Computed values

crystal	space group	system	theory	remark	result	observed
FeCo2Ni	C2/m, no. 12	uniaxially strained by +3% along [010]	GGA-PBEsol	-	density of states within about 0.2 eV of the Fermi level 1.095 states/eV per atom; mean Fermi velocity 2.595 10⁵ m/s; spin polarisation near the Fermi level -70.74 %; largest spin moment on one atom 2.629 μB	-
B1 argentous fluoride	-	biaxial ε∥ = +1.5%, (001) plane	GGA-PBE	doubtful	density of states within about 0.2 eV of the Fermi level 0.138 states/eV per atom	-
NbP	I41md	-	SCAN	-	volume 15.8 Å³/atom	-
CsCoMnF6	Imma	-	PBE+U	-	magnetic moment 0.78 μB/atom	-
Ge9Si	I-4m2, no. 119	-	r²SCAN	-	formation energy 0.01 eV/atom	-
AuSbSSe	R3m, no. 160	P = 1 GPa	GGA-PBEsol	-	computed band gap 0.27 eV	-
Hf3ZrO8	P-4m2, no. 115	biaxial ε∥ = +2.4%, (001) plane	GGA-PBE	-	electron effective mass 0.96 m_e	-
gallium(III) phosphate	I-4, no. 82	-	MS2	-	computed smallest direct gap 5.524 eV	GaPO4 (P3121): band gap = 7.1 eV